Task: estimate the LC-ωPBE result for monoclinic Ga$_6$As$_3$P$_2$Sb (space group Cm, monoclinic) (+3% [001] uniaxial strain, lateral dimensions fixed).
Answer: photon energy at which the absorption coefficient reaches 10 μm⁻¹ 6.020 eV, 589 nm reflectivity 19.48 %, refractive index n (λ = 589 nm) 2.580, absorption index k at 589 nm 0.000, refractive index n (λ = 193 nm) 4.055 and absorption index k at 193 nm 0.517

Task: estimate the HSE06 result for Ba2WO5 (space group Pnma) (+1.5% biaxial strain in the (001) plane, other dimensions held).
Answer: computed band gap 4.30 eV
As measured, unstrained Ba2WO5 (Pnma) has a band gap of 3.9 eV (powder, UV-vis diffuse reflectance).

Task: estimate the AM05 result for tetragonal Cr$_4$Ta$_5$ (space group I4/mmm, tetragonal) (biaxially strained by -3% in the (110) plane).
Answer: D(E) averaged from about 0.2 eV below to about 0.2 eV above E$_F$ 0.790 states/eV per atom

Task: estimate the HSE06 result for tetragonal In$_5$Pd (space group P4/mmm, tetragonal).
Answer: B$_0$ 48 GPa

Q: What does HISS give for UCo5Si3 (space group P4/mmm)?
A: The magnetization M is 0.99 μB per atom.

Task: estimate the r²SCAN result for trigonal Zn$_2$BaAs$_2$ (space group P-3m1, trigonal) (biaxially strained by -2% in the (0001) plane).
Answer: unit-cell parameter a 4.197 Å, unit-cell edge length c 7.674 Å, volumetric mass density 5.929 g cm⁻³, mean distance to the closest neighbouring atom 2.672 Å, smallest first-neighbour distance of zinc 2.524 Å and maximum first-shell bond length around zinc 2.600 Å

Q: What does GGA-PBEsol give for cubic perovskite strontium tin oxide ((111)-plane biaxial strain: +3%, cell clamped out of plane)?
A: The electron effective mass m* is 0.16 m_e.

Task: estimate the HSE06 result for tetragonal VHf$_2$Ge$_2$ (space group P4/mbm, tetragonal).
Answer: ΔH$_f$ -0.67 eV atom⁻¹